C10H12N2O8S2 (P-1): theory against experiment

### Volume
| source | value | notes |
|---|---|---|
| PET-OMat-S+D3(BJ) (machine-learned potential) | 10.33 Å³/atom | calculated |
| HSE06+D3(BJ) | 10.36 Å³/atom | calculated |
| r²SCAN+rVV10 | 10.02 Å³/atom | calculated |
| PET-OMAD-S+D3(BJ) (machine-learned potential) | 10.12 Å³/atom | calculated |
| HSE06+D3 | 10.32 Å³/atom | calculated |
| rVV10 | 10.28 Å³/atom | calculated |
| r²SCAN+D3(BJ) | 10.13 Å³/atom | calculated |
| lab | 10.53 Å³/atom | diffraction |